Simulation summary

As measured, SbTaO4 (Pna21) has a band gap of 3.7 eV (powder, diffuse reflectance). We ran DD-r2SCANH on orthorhombic SbTaO₄ [Pnc2] and found that its calculated band gap is 4.46 eV.
We ran GW (G0W0@PBEsol) on tetragonal Li₂HgTe₂ [I4/mmm] and found that its calculated band gap is 1.21 eV.
We ran DFT-HSE06 on monoclinic Na₂LaBiSe₄ [P2/m] and found that its calculated band gap is 2.14 eV.
When tetragonal FePd₂Pt [P4/mmm] is calculated with HSE12, the calculated band gap is 0.00 eV.
When rhombohedral RbAuICl [R3m] is calculated with GW (G0W0@HSE06), the calculated band gap is 6.20 eV.
We ran DFT-HSE06 on tetragonal Ti₄Ru [I4/m] and found that its calculated band gap is 0.00 eV.
We ran DFT-HSE06 on hexagonal K₂Ag₂SeTe [P-6m2] and found that its calculated band gap is 0.72 eV.
Experimentally, unstrained V2AlC (MAX phase, P63/mmc) has a band gap of 0 eV (a metal, no gap). We ran vdW-DF-cx on 211 MAX phase V₂AlC (-1% isotropic strain within the (10-10) plane) and found that its calculated band gap is 0.00 eV.
We ran r2SCAN+SOC on Sc4Au3In [R-3m] and found that its calculated band gap is 0.00 eV.
We ran DFT-HSE06 on tetragonal BaCu₂SiS₄ [I-42m] and found that its calculated band gap is 2.48 eV.
When orthorhombic ZrNbWAl₉ [Fmm2] is calculated with DFT-HSE06, the calculated band gap is 0.00 eV.
When trigonal TiNi₂Al₃ [P-3m1] (constrained to the CoNi₂Al₃ lattice) is calculated with DFT-PBEsol, the calculated band gap is 0.00 eV.
When tetragonal EuIr₂Ge₂ [I4/mmm] is calculated with DFT-PBEsol, the calculated band gap is 0.00 eV.
When tetragonal MgCdZn₂S₄ [P-42m] is calculated with GW (G0W0@r2SCAN), the calculated band gap is 3.47 eV.
We ran DFT-HSE06 on tetragonal Pd₅CdAs [P4/mmm] and found that its calculated band gap is 0.00 eV.
When tetragonal Fe₂CuAl₃ [P4/mmm] (ε_[110] = -0.75%, uniaxial) is calculated with DFT-r2SCAN, the calculated band gap is 0.00 eV.
When tetragonal Zr₂N [P4₂/mnm] is calculated with MN15-L, the calculated band gap is 0.00 eV.
When cubic Mg₃HgTe₄ [P-43m] (at 2 GPa) is calculated with RS-DDH+SOC, the calculated band gap is 1.99 eV.
We ran DFT-HSE06 on tetragonal Ti₆Ga₂C [P4/mmm] (ε_[001] = +2%, uniaxial) and found that its calculated band gap is 0.00 eV.
In the lab, unstrained AlAs (F-43m) shows a band gap of 2.16 eV (298 K). When wurtzite AlAs [P6₃mc] (ε_[0001] = -2.4%, uniaxial) is calculated with DD-PBE0, the calculated band gap is 2.09 eV.
When cubic Ca₂C [Fm-3m] is calculated with revM06, the calculated band gap is 2.15 eV.
In experiments on SrIn2O4 (Pnma), the band gap is 3.67 eV (orthorhombic, powder, diffuse reflectance). When CaFe2O4-type SrIn₂O₄ is calculated with DFT-HSE06, the calculated band gap is 3.48 eV.
We ran r2SCAN50 on orthorhombic In₃AlP₃Sb [Pmm2] (+1% isotropic strain within the (100) plane) and found that its calculated band gap is 3.31 eV.
When InAl3As4 [Pmm2] (on the lattice of InAl3P4) is calculated with DFT-HSE06, the calculated band gap is 1.77 eV.
We ran r2SCAN0 on rhombohedral LaHBrI [R3m] (at 2 GPa) and found that its calculated band gap is 5.33 eV.
When tetragonal AuGaI₄ [I-4] is calculated with evGW0@r2SCAN, the calculated band gap is 3.63 eV.
When monoclinic Bi₂Se₂BrCl [Pm] is calculated with rVV10, the calculated band gap is 0.85 eV.
We ran r2SCAN+D3(BJ) on triclinic Zr₂SnS₅Te [P1] and found that its calculated band gap is 0.48 eV.
We ran DFT-PBEsol on trigonal InAl₅AsSb₅ [P3m1] (-1.5% isotropic strain within the (11-20) plane) and found that its calculated band gap is 0.43 eV.
When monoclinic Li₂AlGaI₈ [C2] (ε_[001] = -0.75%, uniaxial) is calculated with MVS, the calculated band gap is 3.72 eV.
We ran OFR2 on tetragonal Zr₂AgGa [P4/mmm] and found that its calculated band gap is 0.00 eV.
When trigonal TaSnS₂Se₂ [P3m1] is calculated with r2SCAN+rVV10, the calculated band gap is 0.00 eV.